| crystal | symmetry | case | measured | method | remark | theoretical energy band gap [eV] |
|---|---|---|---|---|---|---|
| AuCu2InSn4 | P-3m1 | (11-20) surface, 10.8 Å film | - | HSE06 | - | 0.00 |
| copper iron antimonide (CuFeSb) | - | film with its surfaces parallel to the (100) planes, ≈8 Å thick, Cu → Ag substitution at the outermost Cu sites | - | HSE06 | - | 0.00 |
| Zr4S7Se | Cm | sheet, 2 layers | - | HSE06+D3 | - | 1.75 |
| bismuth scandium telluride (BiScTe3) | R3m, #160 | two-dimensional crystal, 2 layers thick | - | HSE06+D3 | doubtful | 0.35 |
| ordered InP0.6As0.4(11-20) slab | R-3m, #166 | thickness t = 5.8 Å | InP0.6As0.4 (alloy, F-43m): band gap = 0.93 eV (film, 4 K, photoluminescence) | BEEF-vdW | - | 0.00 |
| Hf3S4SeTe | Cm | sheet, 2 layers | - | HSE12s | - | 0.66 |
| intermetallic TaNb2Mo3 | Pmma, #51 | - | - | HSE06 | - | 0.00 |
| rubidium nickel indium chloride (RbNiInCl6) | P312, #149 | - | - | PBEsol | - | 1.44 |
| intermetallic PtPdZn4 | - | film with its surfaces parallel to the (100) planes, thickness t ≈ 8 Å (ordered-cell indices) | - | LDA (VWN) | - | 0.00 |
| Tl5AgO2S | P4/mmm, #123 | - | - | PBEsol+D3(BJ) | - | 0.00 |
| lithium lutetium telluride (LiLuTe2) | R-3m, #166 | (11-20)-oriented surface, thickness t = 6.3 Å | - | HISS+SOC | - | 1.67 |
| Sc6GeTe5(100) slab | C2/m, #12 | thickness t = 10.0 Å | - | HSE06 | - | 0.00 |
| Pb3SnS2Se2(110) slab | P4/mmm, #123 | thickness t = 14.9 Å | - | HSE06 | - | 0.73 |
| intermetallic AuAl(100) slab | Pnma, #62 | thickness t = 9.3 Å | bulk AuAl (phase not stated): band gap = 0 eV (metallic, no gap) | r²SCAN+SOC | - | 0.00 |
| K2CdCl4 | C2/m | - | - | r2SCAN | - | 4.30 |
| thorium germanide (Th2Ge) | - | film with its surfaces parallel to the (101) planes, ≈12 Å thick, Ge → Sn substitution at the outermost Ge sites | - | HSE06 | - | 0.00 |
| magnesium lanthanum arsenide (Mg2LaAs2) | - | film with its surfaces parallel to the (10-11) planes, film thickness ~10 Å, plane indexed on the ordered lattice, P replacing the outermost As atoms | - | HSE06 | - | 0.00 |
| Rb2In2As2O | C2/m, #12 | - | - | HSEsol | - | 1.41 |
| intermetallic RhCu8 | I4/mmm, #139 | - | - | HSE06 | - | 0.00 |
| Na3TaS4 (sodium tetrathiotantalate) | I-42m, #121 | (100)-oriented surface, thickness t = 6.2 Å | - | HSE06 | - | 3.60 |
| intermetallic Co3Ni(0001) slab | P63/mmc, #194 | thickness t = 7.9 Å | - | HISS | - | 0.00 |
| Cu2ZnGeS2TeSe | P1, #1 | - | - | HSE06 | - | 1.08 |
| cesium potassium iridium fluoride (Cs2KIrF6) | Fm-3m, #225 | - | - | HISS | - | 5.94 |
| IrRhZnSn | - | (110) film, about 9 Å thick, with Pt for the outermost Ir | - | rev-vdW-DF2 | - | 0.00 |